Simulation summary

According to RPBE, ZrSi5N8 (I-4) (remark: doubtful) has a hole mass (harmonic mean over directions) of 1.601 m_e.

According to GW (G₀W₀@PBE), WMo3S6Se2 (Pm) (-1% uniaxial strain along [010]) has a calculated band gap of 1.3 eV.

At the PBE+D3(BJ) level, TaTiS2Se2 (C2/m) (+1.5% biaxial strain in the (100) plane) shows a volume of 20 Å³/atom.

According to PBE+U, KV3F10 (P6_3mc) has a volume of 17 Å³/atom.

At the GGA-PBE level, Co2PtSi6 (I4/mmm) (remark: without LO-TO splitting) shows a top optical phonon of 398 cm-1.

At the PET-OMat-S (machine-learned potential) level, Pd2Co3Si10 (R-3m) shows a bulk modulus of 136 GPa.

According to PBE+D3(BJ), Al4TeSe2S (P3m1) has an elastic constant C13 of 10.09 GPa, an elastic constant C33 of 36.43 GPa, an elastic constant C44 of 9.27 GPa and a Poisson's ratio (Hill average) of 0.246.

According to GGA-PBEsol, Hf3TiO8 (P-4m2) (at 16 GPa) has a calculated band gap of 2.3 eV.

According to MACE-MPA-0 (machine-learned potential), Mg4CdO5 (I4/m) has an elastic constant C44 of 105.1 GPa.

According to GGA-PBEsol, LiAg2BN2 (I4/mmm) has an energy of formation of 0.2 eV/atom.

According to PBE+U, NbTi2O6 (P-3m1) has a density of states within about 0.2 eV of the Fermi level of 0.540 states/eV per atom, a spin polarisation near the Fermi level of 99.00 % and a largest spin moment on one atom of 0.430 μB.

At the PW91 level, Ru2P3 (P63/mmc) shows a density of states within about 0.2 eV of the Fermi level of 0.625 states/eV per atom.

At the PBE+U level, NaMnTaO4 (P4_122) shows an energy of formation of -2.7 eV/atom.

At the HSE06@PBE level, ZnSe (F-43m) (on the lattice of ZnS) shows a calculated band gap of 3.1 eV. In the lab, unstrained ZnSe (F-43m) shows a band gap of 2.7 eV (bulk).

At the PET-OMat-S (machine-learned potential) level, HfWTi2O8 (Cmm2) shows a lowest optical phonon at the zone centre (negative if imaginary) of -234.0 cm⁻¹.

At the GW (G₀W₀@PBE) level, K2Pb2PSb (P3m1) (remark: doubtful: the step to a band edge, which was taken from another method's bands, may not hold here) shows a calculated band gap of 0.3 eV.

At the GGA-PBE level, In3AlSbN3 (Pmm2) shows a density of states within about 0.2 eV of the Fermi level of 0.140 states/eV per atom.

According to GGA-PBE, magnesia (Cmc2_1) has a volume of 12 Å³/atom. In the lab, MgO (Fm-3m) shows a volume of 9.34 Å³/atom (diffraction).

According to GGA-PBEsol, B3N2Sb (P3m1) has a density of states within about 0.2 eV of the Fermi level of 0.169 states/eV per atom.

According to PET-OMat-S (machine-learned potential), YLuAl2O6 (I-42m) (at 20 GPa) has a volume of 9 Å³/atom.

According to GGA-PBE, HfNbN2 (P4/mmm) has a density of states within about 0.2 eV of the Fermi level of 0.444 states/eV per atom and a mean Fermi velocity of 8.322 10⁵ m/s.

At the DFT-LDA level, CaAg2GeO4 (I-42m) (+2.4% uniaxial strain along [100]) shows a hole mass (harmonic mean over directions) of 0.762 m_e, an energy relative to the unstrained cell of 0.906 meV/atom and a uniaxial stress, positive in tension of 0.871 GPa.

At the GFN1-xTB (tight binding) level, Ti4CN3 (Pm-3m) (+1% uniaxial strain along [110]) shows an energy relative to the unstrained cell of 1.031 meV/atom and a uniaxial stress, positive in tension of 2.908 GPa.

According to r²SCAN, vacancy-ordered double perovskite cesium hexachlorotungstate(IV) has a volume of 30 Å³/atom. Experimentally, it has a volume of 29.87 Å³/atom (293 K, diffraction).

At the PET-MAD-S 1.6 (machine-learned potential) level, CoNi3Si8 (Pmmm) (remark: without LO-TO splitting) shows a top optical phonon of 426 cm-1.

According to SevenNet-l3i5 (machine-learned potential), Ba2ZrNbO6 (P4/mmm) has a lowest optical phonon at the zone centre (negative if imaginary) of 72.50 cm⁻¹.

At the GGA-PBEsol level, Cu4ClI3 (Cm) (+5.4% shear strain between [001] and [010]) shows a hole mass (harmonic mean over directions) of 0.505 m_e, an energy relative to the unstrained cell of 3.207 meV/atom and a shear stress of 0.781 GPa.

According to DFT-LDA, niobia (Pbam) (remark: doubtful: it includes the strain energy of another functional's geometry) has an energy of formation of -2.9 eV/atom. Measurements on Nb2O5 (high-temperature form, P2/m) find a formation enthalpy of -454 kcal/mol (298 K).

According to GGA-PBEsol, a sheet of ZrSSe (+3% biaxial strain in its plane) has a mean distance to the nearest neighbour of 2.610 Å, a height between the outermost atoms of 2.919 Å, a shortest distance from Zr to its first shell of neighbours of 2.563 Å and a longest distance from Zr to its first shell of neighbours of 2.703 Å.

According to RPBE, Ta9Co2S6 (P-62m) (+0.75% biaxial strain in the (0001) plane) has a density of states within about 0.4 eV of the Fermi level of 0.501 states/eV per atom.

At the PBE+D3(BJ) level, W3MoSe4Te3S (Pm) (+3.38% shear strain between [100] and [010]) shows a mean distance to the nearest neighbour of 2.540 Å, a shortest distance from Se to its first shell of neighbours of 2.519 Å and a longest distance from Se to its first shell of neighbours of 2.561 Å.

At the DFT-LDA level, WReS2Te2 (Pmn2_1) (remark: doubtful: it includes the strain energy of another functional's geometry) shows an energy of formation of -0.4 eV/atom.